Calculated properties

BaCaSn (Pnma) by HSE06 => calculated band gap 0.61 eV
Fe2Ni5(11-3) slab (C2/c) by r2SCAN => work function 4.74 eV
AlSb (F-43m) by r2SCAN+rVV10, at 300 K with vibrations => volume at 300 K with vibrations by r2SCAN 29.36 Å³ per atom [observed: volume = 28.86 Å³/atom (diffraction)]
CuIn3Se5 (C222_1) by r2SCAN => formation energy -0.63 eV/atom
Ti3Co2Zn3 (R-3m) by r2SCAN => formation energy -0.24 eV/atom
Heusler Co2ZrSn by phonons alone in PBEsol, with the spins held in order, at 300 K => phonon-limited resistivity at 300 K 29.82 μΩ cm, phonon-limited mean free path of electrons at 300 K 11.9 nm
HfNb5C6 (C2/m) by r2SCAN, from the optical spectrum => plasma energy of the free electrons 5.93 eV
gallium sesquitelluride (Ga2Te3) (Cc) by an independent-particle absorption spectrum (r2SCAN, shifted to HSE06's gap) => calculated height of the onset of absorption above the band gap 0.41 eV, birefringence at 589 nm 0.463, refractive index at 589 nm 3.93
Cd3Te2S (P3m1) by HSE06 => formation energy -0.61 eV/atom
CaBeGe(10-12) slab (P-6m2) by r2SCAN => surface energy 1.16 J/m2
spinel sodium wolframate by r2SCAN => lattice thermal conductivity along a at 300 K by the Boltzmann equation in r2SCAN 2.43 W/(m K), lattice thermal conductivity along b at 300 K by the Boltzmann equation in r2SCAN 2.43 W/(m K), lattice thermal conductivity along c at 300 K by the Boltzmann equation in r2SCAN 2.43 W/(m K), free path beyond which half of the heat is carried at 300 K by the Boltzmann equation in r2SCAN 10.7 nm, mean lattice thermal conductivity with one isotope of each element at 300 K by the Boltzmann equation in r2SCAN 2.46 W/(m K), share of the heat-carrying phonons' scattering that is by four-phonon collisions at 300 K by the Boltzmann equation in r2SCAN 11.3 %
Pb2SnO4 (P42/mbc) by r2SCAN => lattice thermal conductivity along a at 300 K by the Boltzmann equation in r2SCAN 2.47 W/(m K), lattice thermal conductivity along b at 300 K by the Boltzmann equation in r2SCAN 2.47 W/(m K), lattice thermal conductivity along c at 300 K by the Boltzmann equation in r2SCAN 4.39 W/(m K), free path beyond which half of the heat is carried at 300 K by the Boltzmann equation in r2SCAN 46.0 nm, mean lattice thermal conductivity with one isotope of each element at 300 K by the Boltzmann equation in r2SCAN 3.15 W/(m K), share of the heat-carrying phonons' scattering that is by four-phonon collisions at 300 K by the Boltzmann equation in r2SCAN 17.5 %
TlLaSe2 (R-3m) by r2SCAN+rVV10 => volume 31.7 Å³/atom
tristrontium diphosphide (Sr3P2) (I-42d) by r2SCAN+rVV10 => bulk modulus 38 GPa
tetragonal thallium indium telluride by AMSET without the carriers' screening of phonons (r2SCAN's bands fitted to HSE06's, with spin-orbit coupling) => mobility of holes at 300 K by AMSET 33 cm²/(V s), peak power factor with holes at 300 K by AMSET 2.7 μW/(cm K²), Seebeck coefficient with 10¹⁹ holes per cm³ at 300 K by AMSET 215 μV/K, peak figure of merit with holes at 300 K for an assumed lattice 0.08, mobility of holes at 300 K by AMSET along the second-best axis 45 cm²/(V s), rate at which polar phonons scatter holes in the pure crystal at 300 K 130.1 per ps [observed: hole mobility = 600 cm²/(V s)]
MgZn2Se3 (Cc), bands: hse06, direction: fastest, kelvin: 300, field: 100, length: 50, height: 0.9 by ensemble Monte Carlo (on r2SCAN's valleys corrected by HSE06, with an input set by hand) (remark: with an input chosen by hand) => mean velocity of electrons over their first 50 nm at 100 kV/cm 2.79 10⁷ cm/s, electron mobility along the field by Monte Carlo 600 cm²/(V s)
Sr2Ca2Sb2O (I4/mmm) by HSE06 => volume 27.8 Å³/atom
MgMnP2O7 (C2) by r2SCAN+U => calculated least direct gap 4.63 eV
In5As3Se3 (Pmm2) by evGW0 => calculated band gap 1.10 eV
Sc5MgIn3 (P63/mcm), (11-22) surface by PBEsol => surface energy 1.34 J/m2
ZnAl2GeN4 (I-42m) by r2SCAN => magnetic moment 0.00 μB/atom
Rb2HgSnTe4(110) slab (I-42m) by r2SCAN => surface energy 0.19 J/m2
Ti5O (C2/m), spin-orbit: if heavy by anisotropic Eliashberg theory in r2SCAN => superconducting temperature by anisotropic Eliashberg theory in r2SCAN, with any correction for spin-orbit coupling 0.5 K
defect chalcopyrite cobalt thiogallate by r2SCAN+rVV10 => bulk modulus 53 GPa